Crystal & Space group & System & observed & Method & Remark & Result \\
\hline
WVS4 & P-6m2 & Ga substituting for V, 1 in 4 & - & PBE+D3(BJ) & - & lattice constant a 3.175 Å; lattice constant c 11.89 Å; mean distance from the doped site to its 6 nearest neighbours 2.438 Å; change in volume per atom 2.296 % \\
Ga3AlO6 & R3 & Hg substituting for Ga (site 1 of 3), 1 in 12 & - & DFT-LDA & - & net spin moment of the cell 1 μB; largest spin moment on one atom 0.178 μB \\
NbWMo2S8 & P1 & neutral S vacancy (site 1 of 8), 24-atom cell & - & r²SCAN+D3(BJ) & - & density of states within about 0.4 eV of the Fermi level 0.271 states/eV per atom \\
MgAl$_{4}$ & P$\bar{1}$ & - & - & DFT (PBEsol) & - & theoretical band gap 0.0 eV \\
bismuth pentafluoride & I4/m & $\mathrm{V_{F}}^{0}$ center (1-fold site), 24-atom supercell & - & PBE+D3(BJ) & - & mean outward shift of the defect site's first shell of neighbours 0.428 Å; largest shift of a host atom 0.467 Å \\
ScInO$_{3}$ & R3c & - & - & DFT (PBEsol) & - & energy of mixing from In2O3 and Sc2O3 in the R-3c structure 22.84 meV/atom \\
ZnCr2O2Se2 & Cm & P substituting for Se (site 2 of 3), 1 in 8 & - & DFT (r2SCAN) & doubtful: it includes the strain energy of another functional's geometry & substitution energy 1.5 eV \\
zinc-blende GaP & F-43m & (110) surface, 15.6 Å film & ionisation energy 6.01 eV ((110) face) & DFT (PBE) & - & ionization potential 5.3 eV \\
titanium dioxide-II & - & (100) face, 9.1 Å thick film & TiO2 (phase not stated): electron affinity 4.1 eV & DFT (PBEsol) & - & electron affinity 5.4 eV \\
rubidium tetrachlorocadmate & I4/mmm & - & - & DFT (PBEsol) & - & volume 31 Å³ per atom \\
ZrPtSi2 & Pmma & neutral Zr vacancy, 32-atom cell, from the pure elements & - & PET-OMat-S (machine-learned potential) & - & defect formation energy 3.2 eV \\
WNbS3Te & P3m1 & Se substituting for S (site 2 of 3), 1 in 12 & - & PBE+D3(BJ) & doubtful & density of states within about 0.4 eV of the Fermi level 0.516 states/eV per atom \\
rock-salt InAs & Fm-3m & (001) surface, 11.3 Å film & - & PBEsol+SOC & - & density of states within about 0.2 eV of the Fermi level 0.493 states/eV per atom \\
ordered Ga$_{0.4}$Al$_{0.6}$As & Cm & $\mathrm{F_{i}}^{0}$ center, pure-element reservoirs, 30-atom supercell & - & SevenNet-0+D3(BJ) (machine-learned potential) & - & defect formation energy -2.2 eV \\
Mo3Se2S4 & P1 & sheet, 1 layer & - & PBE+D2 & - & electron affinity 3.9 eV \\
Sb$_{4}$As$_{3}$Br$_{3}$ & C2/m & - & - & PBE+D3(BJ) & - & density of states within about 0.2 eV of the Fermi level 0.147 states/eV per atom \\